Calculated properties

Task: estimate the revPBE+D3(BJ) result for the (1 0 0) facet of CeO2 (space group I41/amd) (6.4 Å thick film).
Answer: ionization energy 4.90 eV
Experimentally, CeO2 (Fm-3m) has an ionisation energy of 8.1 eV (film, (100) face, photoelectron spectroscopy).

Q: What does r2SCAN give for the (11-20) surface of WAlN2 (space group P3m1) (5.9 Å film)?
A: The ionization energy is 3.88 eV.

Q: What does rSCAN give for a two-dimensional crystal of arsenolamprite (As) (N = 2 layers)?
A: The ionization energy is 4.39 eV.

Task: estimate the rSCAN result for the (0 1 0) facet of Li2HfO3 (space group C2/c) (13.4 Å thick film).
Answer: ionization energy 5.76 eV

Q: What does RPBE give for the (0 1 0) facet of CdCoF4 (space group Cmmm) (13.9 Å thick film)?
A: The ionization energy is 5.32 eV.

Task: estimate the PBE result for the (11-20) surface of InGaAlN3 (space group P3m1) (9.9 Å film).
Answer: ionization energy 5.30 eV

Q: What does HSE06@PBE give for a two-dimensional crystal of ZnSe (space group P4/nmm) (N = 2 layers)?
A: The ionization energy is 6.39 eV.
Experiment gives ZnSe (F-43m) an ionisation energy of 6.76 eV.

Task: estimate the HSE06 result for a two-dimensional crystal of ScBiSSeTe (remark: doubtful).
Answer: ionization energy 5.89 eV